{"compound": "NiSe", "space_group": "R-3m", "method": "rVV10", "cell volume per atom [Å³ per atom]": 18.6, "expt.": "NiSe (P63/mmc): volume 15.55 Å³/atom (diffraction)"}
{"compound": "ordered Cs₀.₇₅Rb₀.₂₅CaAs₀.₅Sb₀.₅", "space_group": "#107", "method": "SevenNet-0+D3(BJ) (machine-learned potential)", "cell volume per atom [Å³ per atom]": 38.5}
{"compound": "ordered Cs₀.₅K₀.₅AgO₂", "space_group": "#5", "method": "r2SCAN", "calculated band gap [eV]": 1.57}
{"compound": "MoNiSn", "space_group": "#194", "method": "r²SCAN-L", "calculated band gap [eV]": 0.00}
{"compound": "WAl5", "space_group": "R32", "system": "+3.6% uniaxial strain along [1-100]", "method": "HISS", "cell volume per atom [Å³ per atom]": 15.3}
{"compound": "Ta₅Mo₃", "space_group": "#123", "method": "EAM (force field)", "bulk modulus B [GPa]": 210}
{"compound": "TaV₅", "space_group": "#164", "method": "HSE06", "average DOS within approximately ±0.2 eV of the Fermi level [states/eV per atom]": 1.193}
{"compound": "TiAg2", "space_group": "Cmmm", "system": "on the lattice of TiRu2", "method": "rSCAN", "calculated band gap [eV]": 0.00}
{"compound": "BaRuAs", "space_group": "#129", "method": "MACE-MPA-0 (machine-learned potential)", "remark": "without LO-TO splitting", "highest phonon wavenumber at q = 0 (without LO–TO splitting) [cm⁻¹]": 235}
{"compound": "AlInSbBi", "space_group": "#25", "system": "(010) biaxial strain, ε = -2.4%", "method": "r2SCAN", "cell volume per atom [Å³ per atom]": 32.6}
{"compound": "Sc₃ZnGa₃Ge₂", "space_group": "#189", "method": "rSCAN", "average DOS within approximately ±0.2 eV of the Fermi level [states/eV per atom]": 0.403}
{"compound": "ordered Al₀.₂₅Ga₀.₇₅Sb₀.₇₅As₀.₂₅", "space_group": "#6", "method": "SevenNet-l3i5 (machine-learned potential)", "bulk modulus B [GPa]": 41}